{"compound": "borazine (BNH2)", "system": "pressure: 1.5 GPa", "experimental value": "BNH2 (P43212) at ambient pressure: volume = 10.14 Å³/atom (diffraction)", "method": "rVV10", "volume [Å³ per atom]": 8.3}
{"compound": "Co5PtAl6", "space_group": "#65", "method": "DFT-r2SCAN", "volume [Å³ per atom]": 11.9}